HfGeSi4N8 [I-4] by PBE -> computed smallest direct gap 2.552 eV
Sn4SSe2Te [Pm] by r2SCAN+rVV10 -> computed smallest direct gap 0.945 eV
YGa2N3 [P-3m1], at the lattice parameters of YSc2N3 by HSE03 -> computed smallest direct gap 1.708 eV
Mg2H2O3, sheet, +0.75% biaxial strain in its plane by HSE06@PBE -> computed smallest direct gap 4.246 eV
InGaSe2 [R3m] by PBE+D2 -> computed smallest direct gap 0.328 eV
NaLiNb2O6 [R3] by WC -> computed smallest direct gap 3.307 eV
LaNbO4 [P21] by PBE -> computed smallest direct gap 3.481 eV; vs measured: LaNbO4 (monoclinic fergusonite, C2/c): band gap = 4.35 eV (powder, UV-vis diffuse reflectance)
Zn2HfSnO6 [P21/c] by HSE06@PBE -> computed smallest direct gap 4.196 eV